Computed values

crystal & space group & lab value & functional & remark & result \\
\hline
Tl3PdF6 & I4/m & - & HSE06 & - & calculated Eg^dir 2.07 eV \\
C7H7NO5S & P-1, triclinic & - & HSE06 & - & calculated Eg^dir 3.76 eV; bandgap calculated with spin–orbit coupling (SOC) 3.76 eV \\
Y3MnO7 & C222_1, orthorhombic & - & HSE06 & - & calculated Eg^dir 1.64 eV \\
La2OSeF2 & R-3m & - & HSE06 & - & calculated Eg^dir 4.01 eV; bandgap calculated with spin–orbit coupling (SOC) 3.63 eV; calculated SOC-corrected minimum direct gap 3.87 eV \\
LaY2In3Te6 & C2/m, monoclinic & - & HSE06 & - & calculated Eg^dir 1.16 eV; bandgap calculated with spin–orbit coupling (SOC) 0.29 eV; calculated SOC-corrected minimum direct gap 1.08 eV \\
CsTlPuSe3 & P2_1/m, monoclinic & - & HSE06 & - & calculated Eg^dir 0.97 eV \\
SiO2 & C2/c, monoclinic & SiO2 (P42/mnm): optical gap = 8.75 eV (single crystal, 290 K, optical absorption threshold); SiO2 (phase not stated): band gap = 9.0 eV (300 K) & HSE06 & - & calculated Eg^dir 7.48 eV; bandgap calculated with spin–orbit coupling (SOC) 7.43 eV \\
Tl2BeSnTe4 & I-42m, tetragonal & - & HSE06 & - & calculated Eg^dir 0.95 eV; bandgap calculated with spin–orbit coupling (SOC) 0.74 eV; calculated SOC-corrected minimum direct gap 0.76 eV \\
CsPHSe3 & C2/m, monoclinic & - & HSE06 & - & calculated Eg^dir 2.11 eV; bandgap calculated with spin–orbit coupling (SOC) 2.11 eV \\
Tb2CuB8O16 & P2_1/c, monoclinic & - & r2SCAN+U & 4f levels left out & calculated Eg^dir 2.95 eV \\
Na2In2Te3S & C2, monoclinic & - & HSE06 & - & calculated Eg^dir 2.24 eV; bandgap calculated with spin–orbit coupling (SOC) 2.09 eV; calculated SOC-corrected minimum direct gap 2.09 eV \\
C6H3F3 & C2/c, monoclinic & - & HSE06 & - & calculated Eg^dir 5.63 eV; bandgap calculated with spin–orbit coupling (SOC) 5.54 eV \\
AgCd2ZnF8 & P-1, triclinic & - & HSE06 & - & calculated Eg^dir 2.90 eV \\
Lu2ZnO4 & Fd-3m, cubic & - & HSE06 & - & calculated Eg^dir 4.18 eV; bandgap calculated with spin–orbit coupling (SOC) 4.15 eV; calculated SOC-corrected minimum direct gap 4.15 eV \\
Sr2VN3 & Cmce & - & HSE06 & - & calculated Eg^dir 2.48 eV; bandgap calculated with spin–orbit coupling (SOC) 2.48 eV \\
C21H17AsO & P2_1, monoclinic & - & HSE06 & - & calculated Eg^dir 3.27 eV; bandgap calculated with spin–orbit coupling (SOC) 3.23 eV \\